Simulation summary

triclinic C$_{30}$H$_{36}$Br$_2$N$_2$O$_4$ (space group P$\bar{1}$)
functional: PET-OMAD-S+D3(BJ) (machine-learned potential)
volume: 8.9 A^3/atom
observed: volume 9.52 Å³/atom (153 K, diffraction)

C8H18N2Te4 (space group C2/m), at 1 GPa
functional: rev-vdW-DF2
harmonic mean of the directional hole effective masses: 4.008 m_e

orthorhombic Fe$_2$Pt$_2$Ni$_3$ (space group Cmmm)
functional: GGA-PBEsol
volume: 12.2 A^3/atom

monoclinic TiPt$_2$Al$_5$ (space group P2/m)
functional: DFT-LDA
formation energy from the elements: -0.55 eV per atom